Computed values

Compound; Symmetry; System; Method; Remark; Result; measured
As4S3O; P1; +1.5% biaxial strain in the (001) plane; N12-SX; -; computed band gap 0.99 eV; -
Li4AgAu3S4; C2/m; -; SevenNet-l3i5 (machine-learned potential); -; frequency of the lowest Γ-point optical mode (negative values denote imaginary frequencies) 17.77 cm⁻¹; -
Ba₂Cu₃O₅; Cmmm; -; PBEsol+DMFT; -; "maximum long-time d-shell magnetic moment in the paramagnetic phase 0.364 μ_B; largest instantaneous d-shell magnetic moment 0.908 μ_B; mass enhancement factor 3.249"; -
BeNbOsGa; F4̄3m; -; r2SCAN meta-GGA; -; volume per atom 13.9 Å^3/atom; -
CaLu₂O₄; Fd3̄m; -; PET-OMat-S+D3(BJ) (machine-learned potential); -; "Voigt–Reuss–Hill shear modulus 44.20 GPa; polycrystalline Young's modulus (Hill) 118.7 GPa; c11 162.7 GPa; c12 106.4 GPa; c44 59.84 GPa; ν_H 0.342"; -
LiRhF6; R-3; -; r2SCAN meta-GGA; doubtful: two programs disagree under PBEsol; volume per atom 11.9 Å^3/atom; volume 12.33 Å³/atom (diffraction)
Lu₂O₃; Pnma; -; r2SCAN meta-GGA; -; formation energy per atom -3.76 eV/atom; Lu2O3 (cubic, Ia-3): formation enthalpy -1878.2 kJ/mol, or -3.8932 eV/atom (298 K)
CuAu3Ag8; C2/m; -; r2SCAN meta-GGA; -; "density of states N(E) averaged over approximately E_F ± 0.4 eV 0.246 states/eV per atom; highest Gamma-point phonon wavenumber of the calculated cell 171.1 cm⁻¹"; -
Ti5Pt; Cmmm; -; MACE-MPA-0 (machine-learned potential); without LO-TO splitting; highest-frequency Γ mode without LO–TO splitting 203 cm⁻¹; -
LaLuCu₂O₂Te₂; P4mm; -; DFT (PBEsol); without LO-TO splitting; highest-frequency Γ mode without LO–TO splitting 453 cm⁻¹; -
Zn₂TeCl₂; C2/m; -; rVV10; -; volume per atom 24.8 Å^3/atom; -
Sc₅P₄As; Immm; -; r2SCAN meta-GGA; -; formation energy per atom -1.69 eV/atom; -
Ta3Cr; P4/mmm; +1% biaxial strain in the (100) plane; DFT (PBEsol); without LO-TO splitting; highest-frequency Γ mode without LO–TO splitting 254 cm⁻¹; -
BiSb₅WO₁₂; P1; -; r2SCAN meta-GGA; doubtful; m_e* 1.19 m_e; -
La2LuNi2; Cmmm; -; DFT (PBEsol); -; "frequency of the lowest Γ-point optical mode (negative values denote imaginary frequencies) 72.66 cm⁻¹; λ 0.558; electron mean free path (EMFP) at 300 K 3.068 nm"; -
HgTl; Pm-3m; -; DFT (PBEsol); -; "c44 6.52 GPa; ν_H 0.468"; -